triclinic WSn3O6 (P1) | DD-r²SCANH with spin-orbit coupling | calculated band gap 3.9 eV
monoclinic Tm2C2Te (C2/m) | hybrid DFT (HSE06) (remark: 4f levels left out) | calculated band gap 0.0 eV
monoclinic gallium(III) oxide, start: r²SCAN | GW (G0W0 from r²SCAN) | calculated band gap 5.0 eV [lab value: band gap 4.9 eV (direct)]
orthorhombic Sc2SO6 (P2_12_12_1) | DD-RSH-CAM | calculated band gap 6.8 eV
alpha-BFO | hybrid DFT (HSE06) | calculated band gap 3.5 eV
tetragonal barium diuranate (I4_1/amd) | hybrid DFT (HSE06) | calculated band gap 4.0 eV
monoclinic MnAsO4·H2O (C2/c) | r²SCAN+U | calculated band gap 2.2 eV
orthorhombic strontium zinc oxide (Pmc2_1) | G0W0 with spin-orbit coupling | calculated band gap 3.5 eV [lab value: SrZnO2 (Pnma): band gap 3.95 eV (nanostructure, optical absorption edge)]
Ca10InNb5O24 (P1) | G0W0 with spin-orbit coupling | calculated band gap 5.2 eV
tetragonal aluminium phosphate (I-4) | hybrid DFT (HSE06) | calculated band gap 7.7 eV [lab value: AlPO4 (phase not stated): optical gap 8.1 eV]
orthorhombic AlCdSbTe (Pmn2_1) | hybrid DFT (HSE06) | calculated band gap 1.7 eV
orthorhombic Tb2BaTe4 (Pnma) | DD-RSH-CAM (remark: 4f levels left out) | calculated band gap 1.6 eV